chalcopyrite InAgTe2, at 2 GPa by HISS (remark: without LO-TO splitting) → highest-frequency Γ mode without LO–TO splitting 184 1/cm [expt.: InAgTe2 (I-42d) at ambient pressure: highest zone-centre phonon = 168 cm⁻¹ (far-infrared reflectivity)]
Na5CuO4 (space group C2/m) by r2SCAN (remark: without LO-TO splitting) → highest-frequency Γ mode without LO–TO splitting 531 1/cm
Cr2MnSe4 (space group P-1, triclinic), (001) biaxial strain, ε = -3% by PBEsol → V/N 17.8 A^3/atom
Al5As4Sb (space group R3m, rhombohedral) by r2SCAN → ΔEf -0.53 eV per atom
NiPdIn2 (space group P4/mmm, tetragonal) by r2SCAN → lowest zone-center optical phonon frequency (negative if imaginary) 51.39 1/cm
ZnCoLa (space group P-6m2, hexagonal), using the LaIrZn cell parameters by r2SCAN+SOC → calculated band-gap energy 0.00 eV
Ba4PoTe3 (space group Pm-3m), +2.4% biaxial strain in the (001) plane by r2SCAN → lowest zone-center optical phonon frequency (negative if imaginary) 38.08 1/cm, average high-frequency dielectric constant 5.351, long-wavelength refractive index n∞ averaged over polarisation directions 2.313
CaWO4 (space group I41/a), +1% uniaxial strain along [001] by MACE-MPA-0 (machine-learned potential) → V/N 13.8 A^3/atom [expt.: unstrained CaWO4 (I41/a): volume = 13.03 Å³/atom (diffraction)]
PtCoSi (space group P4/nmm) by HISS+SOC → mean density of states in a window of roughly ±0.2 eV centred on EF 0.333 states/eV per atom
Al3PtZr3Ge2 (space group P-62m, hexagonal) by PBEsol → V/N 17.3 A^3/atom
Ir (space group R-3m) by rev-vdW-DF2 → mean density of states in a window of roughly ±0.2 eV centred on EF 1.079 states/eV per atom, mean magnitude of the group velocity on the Fermi surface 5.347 10⁵ m/s
LaAsO4 (space group I4_1/amd, tetragonal) by r2SCAN → ΔEf -2.64 eV per atom [expt.: LaAsO4 (P21/c): formation enthalpy = -1556.9 kJ/mol (298 K)]
Pt4MoHf (space group Pmmm, orthorhombic) by r2SCAN (remark: without LO-TO splitting) → highest-frequency Γ mode without LO–TO splitting 193 1/cm
BiMgCaI (space group R-3m, rhombohedral) by HSE06+D3 → calculated smallest direct gap 2.170 eV
Li2PbGeTe4 (space group I-42m) by HSE06 → calculated smallest direct gap 1.111 eV
CdBa2O3 (space group Immm, orthorhombic) by PBEsol → transverse elastic wave velocity in the polycrystal 2.258 km/s, ΘD (elastic) 285.4 K
AlGaNi2 (space group P4/mmm, tetragonal) by PBEsol → ΘD (elastic) 426.8 K
Al2CuTi (space group I-4m2, tetragonal) by HSE06 → bulk elastic modulus 115 GPa
Na3Rb3As2 (space group R-3m, rhombohedral) by OFR2 → electron band mass 0.10 m_0
HfTiZr4N6 (space group P3m1, trigonal) by HSE06 → calculated band-gap energy 0.00 eV
Bi2Pt2Pd (space group R-3m, rhombohedral), (0001) biaxial strain, ε = +1% by r2SCAN → cell length a 4.241 Å, c-axis lattice parameter 20.77 Å, mass per unit volume 14.09 g/cm³, nearest-neighbor distance averaged over all atoms 2.765 Å, minimum first-shell coordination distance d_min of Bi 2.752 Å, distance from bismuth to the furthest atom in its first coordination sphere 2.903 Å
ZnSrSi (space group P6_3/mmc, hexagonal), using the BaZnSi cell parameters by PBEsol+U → calculated band-gap energy 0.00 eV
GaAl3P2Bi2 (space group R3m, rhombohedral) by r2SCAN → lowest zone-center optical phonon frequency (negative if imaginary) 31.25 1/cm
TiO2 (space group R3m, rhombohedral) by HSE06+D3(BJ) → calculated smallest direct gap 2.731 eV [expt.: TiO2 (anatase, I41/amd): smallest direct gap = 3.5 eV]
HfSi5C6 (space group R3), +3% biaxial strain in the (0001) plane, other dimensions held by GW (G0W0@PBE) → calculated smallest direct gap 2.911 eV
ZrAs2O6F2 (space group P-3m1, trigonal), at 2 GPa by r2SCAN+D3(BJ) (remark: without LO-TO splitting) → highest-frequency Γ mode without LO–TO splitting 1024 1/cm
NbTlO3 (space group P4mm, tetragonal) by evGW0@PBEsol → calculated band-gap energy 3.42 eV
Zn5Zr (space group Cmmm, orthorhombic) by HSE06 → calculated band-gap energy 0.00 eV
Au3Zn (space group Pm-3m, cubic) by PBEsol → V/N 16.3 A^3/atom [expt.: Au3Zn (Cmce): volume = 16.26 Å³/atom (diffraction)]
Sr4PBiO (space group I4mm, tetragonal) by r2SCAN → total (electronic + ionic) dielectric constant 22.0
wolframite-type WNiO4, (010) biaxial strain, ε = -0.75% by optB88-vdW (remark: not the ground state) → magnetization M 0.33 μB/atom
RuLuCsH6 (space group F-43m, cubic) by r2SCAN+D3(BJ)-ATM → harmonic mean of the directional hole effective masses 3.003 m_0